Crystal  Symmetry  Theory  Result  expt.
CaTaN₂ (calcium tantalum nitride)  R3̄m, No. 166  r2SCAN, from the Fermi surface  mean free-carrier plasma frequency ωpl 5.40 eV  -
La-Pt-Cd compound LaPtCd  P6̄2m, No. 189  r2SCAN, from the Fermi surface  mean free-carrier plasma frequency ωpl 3.49 eV  -
Lu₄CuTe₈ (lutetium copper telluride)  Pm, No. 6  r2SCAN+rVV10, from the Fermi surface  mean free-carrier plasma frequency ωpl 3.60 eV  -
TaNbTe4  P2/m  a sum over the Fermi surface (r2SCAN on LDA's structure, without spin-orbit coupling)  mean free-carrier plasma frequency ωpl 3.98 eV; minimum plasma energy ħω_p over all directions 2.91 eV; largest principal plasma frequency 4.52 eV; Fermi velocity (RMS average) 5.01 10⁵ m/s; ρλ product 16.3 10⁻¹⁶ Ω m²; resistivity × electron MFP, best axis 13.2 10⁻¹⁶ Ω m²  -
Sc-Ni compound Sc₄Ni₃  I4/mmm, No. 139  r2SCAN, from the Fermi surface  mean free-carrier plasma frequency ωpl 4.90 eV  -
Mg-Pd-Be compound MgPdBe₄  F4̄3m, No. 216  r2SCAN+rVV10, from the Fermi surface  mean free-carrier plasma frequency ωpl 2.02 eV  -
Ag₇O₈ (silver oxide)  Fm3̄m, No. 225  r2SCAN, from the Fermi surface  mean free-carrier plasma frequency ωpl 2.39 eV  -
V4SiSb2  I4/mcm  r2SCAN+rVV10, from the Fermi surface  mean free-carrier plasma frequency ωpl 1.89 eV  -
tantalum disulfide  C2/m, No. 12  r2SCAN+rVV10, from the Fermi surface  mean free-carrier plasma frequency ωpl 2.23 eV  TaS2 (P63/mmc): plasma energy 2.98 eV (single crystal, in the basal plane, in-plane reflectivity)
Sc₂Re₂C₃ (scandium rhenium carbide)  C2/m, No. 12  r2SCAN+rVV10, from the Fermi surface  mean free-carrier plasma frequency ωpl 3.36 eV  -
parkerite-type Pd₃Bi₂Se₂  -  r2SCAN, from the Fermi surface  mean free-carrier plasma frequency ωpl 3.46 eV  -
Pa-Ru-Ga compound Pa₃Ru₃Ga₈  Immm, No. 71  r2SCAN, from the Fermi surface  mean free-carrier plasma frequency ωpl 2.20 eV  -